Formula & Symmetry & Case & Method & Remark & Calculated electronic band gap [eV] & experiment \\
\hline
Pd5Ag2Te & I4mm & -2.4% uniaxial strain along [001] & r2SCAN & - & 0.00 & - \\
Na₂AlNiO₄ & P2/m, #10 & P = 4 GPa & HSE06 & not the ground state & 1.43 & - \\
FeCoC & P2/m, #10 & AFM ↑↓↑↓ & PBEsol & - & 0.00 & - \\
Cd2AlIn3O8 & R-3m & - & PBEsol & - & 1.18 & - \\
RbScS₂ & P6₃/mmc, #194 & - & revM06 & - & 4.37 & - \\
orthorhombic WP & - & - & HSEsol & - & 0.00 & band gap = 0 eV (a metal, no gap) \\
Cd2SnZn2Te5 & P1 & Cm order with 37% unlike pairs & MVS & doubtful: the cells may differ in a second way, such as a distortion that only some of them made, so their differences needn't come from the stated change & 1.28 & - \\
Ta₂IrAl₃ & P6₃/mmc, #194 & P = 8 GPa & HSE06 & - & 0.00 & - \\
ordered Hf₀.₅Zr₀.₅Mn₂ & F-43m, #216 & up-up-down-down antiferromagnetic order & WC & - & 0.00 & - \\
SiO₂ & Cc, #9 & biaxial ε∥ = +1.5%, (001) plane & HSE06 & - & 7.34 & unstrained SiO2 (phase not stated): band gap = 9.0 eV (indirect) \\
Pt₄GeTe₅ & R-3m, #166 & +2.4% biaxial strain in (11-20), no Poisson relaxation & HSE06 & - & 0.00 & - \\
TiZr₃Se₆Te₂ & P3m1, #156 & P = 4.5 GPa & HSE06 & - & 0.00 & - \\
HoNi₃B₂ & P6/mmm, #191 & - & HSE06 & not the ground state & 0.00 & - \\
oxammite (C₂H₁₀N₂O₅) & - & - & r2SCAN+D3(BJ) & - & 3.79 & - \\
La₂Mn₃ZnSi₄ & P-4m2, #115 & FM state & rev-vdW-DF2 & - & 0.00 & - \\
CaCu2Se2 & P-3m1 & - & revM06 & - & 3.68 & - \\
Ti₂HfS₄Se₂ & Cm, #8 & P = 2 GPa & HSE12 & - & 0.83 & - \\
V₅Pd & P4/mmm, #123 & biaxial ε∥ = -0.8%, (001) plane & PBEsol & - & 0.00 & - \\
ZrSe₅ & Cmcm, #63 & - & rev-vdW-DF2 & - & 0.00 & - \\
ZrSeTe & I2₁2₁2₁, #24 & uniaxial ε_[010] = +1%, ε⊥ = 0 & vdW-DF3-opt2 & - & 1.09 & - \\
Y2ScAlO6 & C2/m & - & evGW@r2SCAN & - & 6.82 & - \\
C20F18 & C2 & - & HSE06+D3 & - & 4.46 & - \\
Sc₂Ga₄AlInO₁₂ & C2, #5 & -2% uniaxial strain parallel to [100] & PBEsol & - & 2.71 & - \\
FePdS₂ & P-6m2, #187 & -2% uniaxial strain parallel to [0001] & HSE06 & - & 0.00 & - \\
BeZn4Se5 & I-4 & - & PBEsol & - & 1.73 & - \\
SrPbSnO₄ & Cmcm, #63 & in the SrCaSnO₄ lattice & vdW-DF2 & - & 2.86 & - \\
SbAlBr₆ & C2/m, #12 & - & vdW-DF-C09 & - & 2.36 & - \\
AuAlO₂ & Pna2₁, #33 & - & PBEsol+D3(BJ) & - & 1.77 & - \\
Mg₂HgZnS₄ & R3m, #160 & ordered, space group R3m, 20% unlike pairs & r2SCAN & - & 1.49 & - \\
K₂CuAuCl₆ & I4/mmm, #139 & biaxial ε∥ = +1.5%, (001) plane & AM05 & doubtful: the result may owe much to the strain of another method's geometry & 0.70 & - \\
Hg7Al & Fm-3m & on the lattice of Au7Al & r2SCAN & - & 0.00 & - \\
CuAsSe₄ & C2/m, #12 & applied [100]–[010] shear of +1.8% & HSE06 & - & 0.00 & - \\